DFT results

PBEsol gives SrPbHf<sub>2</sub>O<sub>6</sub> (P4/mmm, no. 123) (remark: doubtful) a hole effective mass (harmonic mean over directions) of 1.488 m_0.
PBE predicts that SnSiO<sub>4</sub> (Cc, no. 9) (uniaxially strained by -1% along [100]) (remark: doubtful) has a hole effective mass (harmonic mean over directions) of 5.715 m_0.
PET-OMat-S (machine-learned potential) gives HfTaNb<sub>4</sub>N<sub>6</sub> (P3m1, no. 156) a B<sub>0</sub> of 264 GPa.
AM05 gives CdMnSe<sub>2</sub> (Pm, no. 6) a magnetization M of 0.00 μB per atom.
PBE gives Ti<sub>2</sub>MoFe (P2/m, no. 10) (uniaxially strained by +2% along [001]) a DOS near E<sub>F</sub> (about ±0.2 eV) of 1.135 states/eV per atom, an avg. Fermi velocity v<sub>F</sub> of 3.091 10⁵ m/s, a spin polarisation in the vicinity of the Fermi level of -1.57 %, a largest local spin magnetic moment μ<sub>spin</sub> of 1.085 μB, an energy relative to the unstrained structure of 2.212 meV per atom and a uniaxial stress (+ tensile, − compressive) of 2.503 GPa.
r2SCAN predicts that W5MoN6 (Imm2) (+1.5% biaxial strain in the (001) plane) has a calculated band gap E<sub>g</sub> of 0.00 eV.
LDA predicts that Ba<sub>2</sub>SrZr<sub>3</sub>O<sub>9</sub> (Cmmm, no. 65) (remark: doubtful: it includes the strain energy of another functional's geometry) has a ΔH<sub>f</sub> of -3.78 eV per atom.
vdW-DF-cx predicts that rocksalt SnTe has a V/N of 32.2 Å³ per atom. In the lab, it shows a volume of 31.45 Å³/atom (diffraction).
PBEsol gives BaTaO<sub>3</sub> (Pm-3m, no. 221) a B<sub>0</sub> of 196 GPa.
optB88-vdW predicts that hcp Ag (P63/mmc) has a V/N of 17.6 Å³ per atom. As measured, it has a volume of 17.81 Å³/atom (diffraction).
PBEsol predicts that W2Ga3 (P4/m) has a ΔH<sub>f</sub> of 0.22 eV per atom.
SevenNet-l3i5 (machine-learned potential) gives Na3Fe3GeO8 (P2/m) (remark: without LO-TO splitting) a highest phonon wavenumber at q = 0 (without LO–TO splitting) of 563 cm^-1.